Calculated properties

Compound  Symmetry  observed  Theory  Result
Zr2AlSi  Amm2, #38  -  r2SCAN  Fermi-level density of states 0.48 per eV per atom
Sc4BiSb2Te  P2/m  -  r2SCAN+rVV10  compression modulus 70 GPa
Y3ZnAl3Ge2  P-62m, #189  -  r2SCAN  yttrium 4d density of states at the Fermi energy per eV per yttrium atom 0.59; zinc 3d density of states at the Fermi energy per eV per zinc atom 0.020; aluminum 3p density of states at the Fermi energy per eV per aluminum atom 0.18; germanium 4s density of states at the Fermi energy per eV per germanium atom 0.008; germanium 4p density of states at the Fermi energy per eV per germanium atom 0.22
La2Ni3CuGa4  P-4m2, #115  -  r2SCAN  La 5d orbital occupancy per atom 2.2; mean energy of the filled lanthanum 5d states measured from the Fermi level -2.56 eV; La 4f orbital occupancy per atom 0.2; mean energy of the filled lanthanum 4f states measured from the Fermi level -1.67 eV; Ni 3d orbital occupancy per atom 8.9; mean energy of the filled nickel 3d states measured from the Fermi level -1.76 eV
Ta2NbZn  P21/m, #11  -  r2SCAN  Fermi-level density of states 0.88 per eV per atom
MgHf2Zr3N6  C2/m, #12  -  r2SCAN  elastic constant C44 182 GPa; elastic constant C55 185 GPa; elastic constant C66 171 GPa; elastic constant C15 -23.3 GPa; elastic constant C25 24.1 GPa; elastic constant C35 -1.3 GPa
Ta3GeC2  P63/mmc  -  r2SCAN  N(E_F) including spin-orbit coupling 0.35 per eV per atom
NbCuGe  P4/nmm  -  r2SCAN  C_abs/V of a small sphere in water (400–700 nm) 12 μm²/μm³; C_abs/V of a small sphere in water (700–1350 nm) 4.5 μm²/μm³
C14H19NO  Pc, #7  -  r2SCAN+rVV10  average electron effective mass 3.00 m0
Cs2S2O3·H2O  C2/m, #12  -  r2SCAN  b-axis hole mass m_h,b 16 m0; hole effective mass m_h* at 18° from [100] 25 m0; hole mass 18° off the ab-plane normal 26 m0
Ba2CePoO6  R-3, #148  -  r2SCAN  hole eff. mass (ab plane) 1.1 m0; hole mass parallel to the c-axis 0.93 m0
CaMn3Cl8  R-3m, #166  -  r2SCAN+U+rVV10  Mn quadrupolar coupling constant C_Q (absolute value) 11.3 MHz; Mn NQR frequency ν_NQR (highest line) 3.25 MHz
Rb2RhAgH6  P-3m1  -  r2SCAN  conduction-band density-of-states effective mass 1.8 m0; N_c at room temperature 6.2e+19 cm⁻³; energy separation to the next conduction band 0.52 eV; valence-band hole effective mass 1.8 m0; hole density-of-states effective mass 4.7 m0; effective valence band density of states (300 K) 2.6e+20 cm⁻³
LiFe2F6  P42/mnm, #136  -  r2SCAN+U  conduction-band density-of-states effective mass 39 m0; N_c at room temperature 6.1e+21 cm⁻³; energy offset of the next same-spin conduction band 1.62 eV; hole density-of-states effective mass 23 m0; effective valence band density of states (300 K) 2.8e+21 cm⁻³; ΔE to next VB (same spin) 2.61 eV
HgH  Fddd  -  HSE06  calculated electronic band gap E_g with SOC included 0.00 eV
Ba8PtN2  C2/c, #15  -  r2SCAN+rVV10  total spin magnetization with SOC 0.40 μB per formula unit
LiRh2Zn3  Cmmm, #65  -  r2SCAN  spectral width of the indefinite-permittivity range 0.00 eV; ⟨ε_2^inter⟩ (800–2500 nm) 25
PdP2O6  C2/c, #15  -  r2SCAN  conduction-band density-of-states effective mass 5.3 m0; N_c at room temperature 3.1e+20 cm⁻³; energy separation to the next conduction band 0.06 eV; valence-band hole effective mass 7.9 m0; hole density-of-states effective mass 17 m0; effective valence band density of states (300 K) 1.7e+21 cm⁻³
LaFe2Ni3  P6/mmm, #191  -  r2SCAN  average net Bader charge per La atom 1.41 e; average net Bader charge per Fe atom 0.10 e; average net Bader charge per Ni atom -0.54 e
Rb2MnU2S6  C2/m, #12  -  r2SCAN+rVV10  Rb 4p orbital occupancy per atom 6.0; mean energy of the filled rubidium 4p states measured from the Fermi level -11.85 eV; Mn 3d orbital occupancy per atom 5.3; mean energy of the filled manganese 3d states measured from the Fermi level -3.72 eV; U 6d orbital occupancy per atom 2.4; U 5f orbital occupancy per atom 2.9
Ag3Cr(NH3)6(CN)6·2H2O  P-1, #2  -  r2SCAN+rVV10  energy above the convex hull 151 meV per atom; cohesive energy (E_coh) 4.04 eV/atom; mass per unit volume 2.40 g cm⁻³
AgCuGaF6  C2/c, #15  -  r2SCAN+U  Ga 4p orbital occupancy per atom 0.5; Ga 4p-band center vs. VBM (occupied states) -5.73 eV; F 2p orbital occupancy per atom 5.6; F 2p-band center vs. VBM (occupied states) -4.49 eV
Ba3Si6O9N4  P3, #143  -  r2SCAN shifted to the HSE06 gap  refractive index extrapolated to infinite wavelength 1.75; ε_inf 3.05; refractive index at 589 nm 1.77; birefringence in the long-wavelength limit 0.008; refractive-index anisotropy at 589 nm 0.008; Abbe number V_d 60
Zr2N  P-3m1, #164  -  r2SCAN  CIELAB lightness L* 75; CIE a* 2; yellowness (b*) 4; metric chroma C*_ab 4
RbYIn2Cl6  R3, #146  -  r2SCAN+rVV10  energy above the convex hull 57 meV per atom; cohesive energy (E_coh) 3.76 eV/atom; mass per unit volume 3.25 g cm⁻³
Y2HfN3  I4/mmm, #139  -  r2SCAN  Hf–N nearest-neighbor distance 2.24 Å; Y–N nearest-neighbor distance 2.35 Å
Mn4ZnAlC2  P-6m2, #187  -  r2SCAN  compression modulus 146 GPa
TaNiPtCu  I-4m2, #119  -  r2SCAN  real part of the relative permittivity at 633 nm 17; ε″(633 nm) 25
Heusler Ru2TaGa  -  -  r2SCAN  Im ε_inter at ħω = 3 eV 27; Im ε_inter at ħω = 5 eV 13
AgAuZnAl  F-43m, #216  -  r2SCAN  average net Bader charge per Ag atom -0.49 e; average net Bader charge per Au atom -1.56 e; average net Bader charge per Zn atom 0.47 e; average net Bader charge per Al atom 1.59 e
Cu3NiBr8  C2/m, #12  -  r2SCAN+U+rVV10  average electron effective mass 5.90 m0
Sn2OF5  C2/m, #12  volume 14.19 Å³/atom (293 K, diffraction)  r2SCAN  volume per atom 14.3 Å³/atom